Simulation summary

Task: estimate the SevenNet-l3i5 (machine-learned potential) result for trigonal Al3Te2S (P-3m1).
Answer: volume 21.8 Å³/atom

Q: What does DFT (PBE) give for hexagonal TaW2N3 (P-6m2) ((0001) plane strained biaxially by +1%)?
A: The volume is 10.7 Å³/atom.

Q: What does PBE+D3(BJ) give for monoclinic ZrPtS2Se2 (C2/m)?
A: The energy of formation is -0.88 eV/atom.

Task: estimate the DFT (r2SCAN) result for tetragonal Fe2PtNi9 (P4/mmm) ((001) plane strained biaxially by +3%).
Answer: net moment 1.09 μB/atom

Task: estimate the DFT (r2SCAN) result for hexagonal WSe3 (P6/mmm).
Answer: volume 32.2 Å³/atom

Task: estimate the HSE06@PBE result for a two-dimensional (2D) nanosheet of ordered MoS1.5Te0.5 (ε_biax = +3% in plane).
Answer: ionization energy 5.47 eV

Q: What does rigid-ion Morse (force field) give for tetragonal ZrO2 (P42/nmc) (remark: doubtful)?
A: The shear modulus (Hill average) is 161.8 GPa, the Young's modulus (Hill average) is 412.1 GPa, the elastic constant C11 is 673.0 GPa, the elastic constant C12 is 118.1 GPa, the elastic constant C44 is 111.0 GPa and the Poisson's ratio (Hill average) is 0.273.
In the lab, it shows a Young's modulus of 210 GPa (tetragonal, ceramic, Y2O3-stabilised (Y-TZP)) and a Poisson's ratio of 0.32 (tetragonal, ceramic). In the lab, ZrO2 (phase not stated) shows a shear modulus of 95 GPa (ceramic, 298 K, dense, CaO-stabilised).

Q: What does DFT (PBE) give for monoclinic Zn2GeSiN4 (P21)?
A: The lattice constant a is 5.398 Å, the lattice constant b is 5.152 Å, the lattice constant c is 6.406 Å, the density is 5.359 g/cm³, the mean distance to the nearest neighbour is 1.856 Å and the β of the conventional cell is 90.27 °.

Q: What does DFT (LDA) give for trigonal ZrNb4VN6 (P3m1)?
A: The density of states within about 0.4 eV of the Fermi level is 0.534 states/eV per atom.

Task: estimate the DFT (PBE) result for orthorhombic Cr2SiO4 (Fddd) (uniaxial strain ε = +1.5% along [001]).
Answer: volume 11.3 Å³/atom
In experiments on unstrained Cr2SiO4 (Fddd), the volume is 10.89 Å³/atom (diffraction).

Q: What does RPBE+D3 give for AgCuAl3 (Cm) (+0.8% uniaxial strain along [100])?
A: The density of states within about 0.2 eV of the Fermi level is 0.320 states/eV per atom.

Q: What does DFT (r2SCAN) give for wurtzite GaN (P63mc) (+2% biaxial strain in (0001), no Poisson relaxation)?
A: The lowest optical phonon at the zone centre (negative if imaginary) is 144.3 cm⁻¹.

Task: estimate the PBE+D3(BJ) result for GaPO4 (I-4).
Answer: shear modulus (Hill average) 18.59 GPa, Young's modulus (Hill average) 45.24 GPa, elastic constant C11 53.38 GPa, elastic constant C12 -4.61 GPa and elastic constant C13 26.03 GPa

Task: estimate the revPBE result for tetragonal Zn2Bi (I41/amd).
Answer: density of states within about 0.2 eV of the Fermi level 0.434 states/eV per atom

Task: estimate the DFT (r2SCAN) result for MnP-type RuAs.
Answer: computed band gap 0.00 eV

Task: estimate the PBE+D3(BJ) result for trigonal TiSnS4 (P-3m1) ((0001) plane strained biaxially by +1.2%).
Answer: lattice constant a 3.573 Å, lattice constant c 11.27 Å, density 3.931 g/cm³, mean distance to the nearest neighbour 2.508 Å, shortest distance from S to its first shell of neighbours 2.459 Å and longest distance from S to its first shell of neighbours 2.557 Å